Computed values

bismuth orthoniobate (BiNbO4) (Cmc2_1) (-2% axial strain in the [010] direction) was studied in r2SCAN meta-GGA, where its calculated band gap equals 2.75 eV. In the lab, unstrained BiNbO4 (phase not stated) shows a band gap of 2.6 eV.
Within DFT (PBEsol), PuSe2 (P4/nmm) (+1.5% biaxial strain in the (001) plane, other dimensions held) is found to have a mean distance to the nearest neighbour of 2.928 Å, a shortest distance from Se to its first shell of neighbours of 2.899 Å and a longest distance from Se to its first shell of neighbours of 3.025 Å.
Within r2SCAN meta-GGA, Hf2GeSiO8 (I-4) (+1.5% biaxial strain in the (001) plane) is found to have a lattice constant a of 4.851 Å, a lattice constant c of 10.32 Å, a density of 8.011 g/cm³, a mean distance to the nearest neighbour of 1.795 Å, a shortest distance from Si to its first shell of neighbours of 1.668 Å and a longest distance from Si to its first shell of neighbours of 1.668 Å.
Within r2SCAN+D3(BJ), ZrTaSTe3 (P3m1) ((0001) plane strained biaxially by +1.5%) is found to have a strain normal to the (0001) plane of -0.920 %.
Within PET-OMAD-S (machine-learned potential), Rb3Nb2S11 (C2/c) (remark: without LO-TO splitting) is found to have a top optical phonon of 514 cm-1.
Ba4SbTe2I (Cmme) was studied in HSE06 hybrid DFT, where its calculated band gap equals 0.95 eV.
Within r2SCAN meta-GGA, AgCuHgGeSe4 (Ama2) is found to have a longest distance from Hg to its first shell of neighbours of 2.721 Å.
Within PET-OMat-S (machine-learned potential), CoPtAuAgSn4 (Cm) is found to have an energy of formation of -0.19 eV/atom.
Within DFT (PBEsol), PbNiBiF (P4/nmm) is found to have a volume of 20.0 Å³/atom.
Ba3Sr3Pb2SiGe3 (C2) was studied in DFT (PBEsol), where its energy of formation equals -0.58 eV/atom.
Within r2SCAN meta-GGA, MoP (P63/mmc) (+2% biaxial strain in the (0001) plane) (remark: without LO-TO splitting) is found to have a top optical phonon of 443 cm-1. When unstrained MoP (P-6m2) is measured, the highest zone-centre phonon is 409 cm⁻¹ (single crystal, Raman at room temperature).
Within HSE06 hybrid DFT, Rb2CoF6 (Fm-3m) (in the unit cell of Cs2CoF6) is found to have a largest spin moment on one atom of 1.012 μB.
NbBi6O12 (R-3) was studied in r2SCAN meta-GGA, where its lattice constant a equals 10.30 Å, its lattice constant c equals 9.464 Å, its density equals 8.819 g/cm³ and its mean distance to the nearest neighbour equals 2.119 Å.
Pt4Pd4Ga (I4/mmm) was studied in MACE-MPA-0 (machine-learned potential), where its volume equals 15.3 Å³/atom.
BaAg2IrF8 (P2/m) ((100) plane strained biaxially by +3%) was studied in SevenNet-0 (machine-learned potential), where its energy relative to the unstrained cell equals 4.467 meV/atom and its mean in-plane stress, positive in tension equals 1.246 GPa.
Within optPBE-vdW, InAl3P2SbAs (Cm) is found to have a hole mass (harmonic mean over directions) of 0.236 m_e.
Within vdW-DF3-opt2, MgZnS2 (P-4m2) is found to have a lowest optical phonon at the zone centre (negative if imaginary) of 102.2 cm⁻¹.
Within PET-OMAD-S+D3(BJ) (machine-learned potential), Ga7AlAs2Sb6 (Pm) ((001) plane strained biaxially by +1.6%) is found to have a volume of 26.5 Å³/atom.
Within PET-OMat-S (machine-learned potential), ZrCoNiZn (F222) (+1.5% biaxial strain in the (110) plane) (remark: doubtful: it relaxed to a cell whose proportions differ from the given one's by over 8%) is found to have an energy relative to the unstrained cell of 1.829 meV/atom and a mean in-plane stress, positive in tension of 1.517 GPa.
Within r2SCAN+rVV10, TaW4Cr4 (I4/mmm) (at 12 GPa) is found to have a volume of 13.6 Å³/atom.
Within WC, Hf3AgCu2Zn3 (P-62m) is found to have a density of states within about 0.2 eV of the Fermi level of 0.650 states/eV per atom.
Within DFT-LDA, WMnFeGa (P-43m) (remark: doubtful: it includes the strain energy of another functional's geometry) is found to have an energy of formation of -0.11 eV/atom.
Within TASK, Mg2GdAu (I4/mmm) is found to have a calculated band gap of 0.00 eV.
Within DFT (PBEsol), K2MnGeF6 (R-3) (moments aligned ↑↑↓) is found to have a net moment of 0.17 μB/atom.
SrGe2P2 (R-3m) was studied in r2SCAN+rVV10, where its calculated band gap equals 0.00 eV.
1:2 ordered perovskite barium nickel niobate (-1.5% axial strain in the [11-20] direction) was studied in r2SCAN meta-GGA, where its net moment equals 0.13 μB/atom. In the lab, unstrained Ba3NiNb2O9 (P-3m1) shows a saturation moment per atom of 0.1467 μB (polycrystal, in a saturating field, 1.4 K, high-field DC magnetization).
Within r2SCAN meta-GGA, Hf5ZrSe8 (P1) (-0.5% axial strain in the [001] direction) is found to have a density of states within about 0.4 eV of the Fermi level of 0.440 states/eV per atom, an energy relative to the unstrained cell of 0.163 meV/atom and a uniaxial stress, positive in tension of -0.526 GPa.
CsNa2SbSe4 (I-42m) was studied in rSCAN (remark: doubtful: it includes the strain energy of another functional's geometry), where its energy of formation equals -0.94 eV/atom.
Within HSE06+D3, elemental sulfur (S) (C2/c) ((100) plane strained biaxially by +1.5%) is found to have a lattice constant a of 12.67 Å, a lattice constant b of 10.68 Å, a lattice constant c of 8.841 Å, a density of 1.879 g/cm³, a mean distance to the nearest neighbour of 2.027 Å and a shortest distance from S to its first shell of neighbours of 2.019 Å. In experiments on unstrained S (α, orthorhombic, Fddd), the density is 2.08 g/cm³ (293 K).
Within r2SCAN meta-GGA, Sc5SiSeS3 (Cm) (biaxially strained by -3.6% in the (010) plane, cell otherwise fixed) (remark: doubtful) is found to have an energy relative to the unstrained cell of 42.13 meV/atom.
Within MS-B86bl, Co3Ni4 (I4/mmm) is found to have a net moment of 1.14 μB/atom.
Within PET-OMat-S (machine-learned potential), Sc2TiZnN (P4/mmm) (-3% axial strain in the [001] direction) is found to have a volume of 15.7 Å³/atom.